Calculated properties

Formula  Symmetry  System  experiment  Method  Remark  Result
reidite-type HfSiO4  -  +1.2% biaxial strain in the (110) plane  unstrained HfSiO4 (phase not stated): electronic permittivity = 3.8  DFT (PBEsol)  -  lowest zone-centre optic mode frequency (negative when imaginary) 141.0 1/cm; mean electronic dielectric constant ε∞ 4.375; long-wavelength index of refraction (isotropic average) 2.092
Co2NiSi6  P-3m1  -  -  DFT (PBEsol)  -  DOS within ~0.2 eV of EF 0.222 states/eV per atom
alpha-CdSO4  -  at 4 GPa  CdSO4 (Pmn21) at ambient pressure: volume = 12.12 Å³/atom (diffraction)  DFT (r2SCAN)  -  average volume per atom 11.7 Å³ per atom
Sr3Ga2O6  I4/mmm  -  -  hybrid DFT (HSE06)  without LO-TO splitting  highest phonon wavenumber at q = 0 (without LO–TO splitting) 660 1/cm
NaAlSnTe3Se  P1  -  -  PET-OMat-S (machine-learned potential)  -  GH 6.74 GPa; Young's modulus (Voigt–Reuss–Hill average) 17.53 GPa; highest zone-center phonon frequency of the computed cell 341.5 1/cm; enthalpy of mixing ΔH_mix from the I-4 end members NaAlSnSe4 and NaAlSnTe4 0.792 meV atom⁻¹; ν (Hill average) 0.300; longitudinal sound velocity vl (polycrystalline) 2.408 km s⁻¹
MgSc2Pd3  P4/mmm  -  -  DFT (r2SCAN)  without LO-TO splitting  highest phonon wavenumber at q = 0 (without LO–TO splitting) 280 1/cm
TaMn4Ru  F-43m  -  -  BEEF-vdW  -  B0 269 GPa
Y4ZrNbZn6  C2/m  -  -  hybrid DFT (HSE06)  -  ΔHf -0.22 eV/atom
Ca3In2O6  I4/mmm  -  -  DFT (r2SCAN)  -  ΔHf -2.38 eV/atom
Ni2InSn  P4/mmm  -  -  MS-B86bl  -  DOS within ~0.4 eV of EF 0.355 states/eV per atom
ordered In1.5Ga0.5Te5  Cm  -  -  r2SCAN+D3(BJ)  -  mass density 5.816 g cm⁻³; mean NN distance 2.767 Å; lattice parameter along the a axis 16.57 Å; b 4.279 Å; lattice parameter c 13.61 Å; β (conventional cell) 90.71 degrees
Y2Ni2Te  P-6m2  +2% biaxial strain in the (0001) plane  -  hybrid DFT (HSE06)  -  average volume per atom 22.8 Å³ per atom
ordered Cs0.5Na0.5MgP  P4mm  -  -  DFT (LDA)  -  average volume per atom 25.4 Å³ per atom
CuCoS2  P21/m  -  -  N12  doubtful  electron effective mass 0.44 m_0
AgTlS  Pnma  -  -  DFT (PBEsol)  -  average volume per atom 23.0 Å³ per atom
orthorhombic MgSiN2  Pna21  -  MgSiN2 (Pna21): smallest direct gap = 6.35 eV (film, optical transmittance)  r2SCAN+D3(BJ)  -  computed Eg (direct) 5.290 eV